DFT results

According to HSE06 hybrid DFT, the (100) facet of tetragonal In₄GaAs₅ [I4̄m2, tetragonal] (6.4-Å-thick slab) has a calculated smallest direct gap of 1.337 eV. Experimentally, In0.8Ga0.2As (alloy, zinc blende, F-43m) has a band gap of 0.55 eV (film, 77 K, photoluminescence). According to r2SCAN meta-GGA, the (110) facet of monoclinic LaCN₂F [P2₁/m, monoclinic] (6.3-Å-thick slab) (remark: doubtful: the cells may differ in a second way, such as a distortion that only some of them made, so their differences needn't come from the stated change) has a calculated smallest direct gap of 3.837 eV.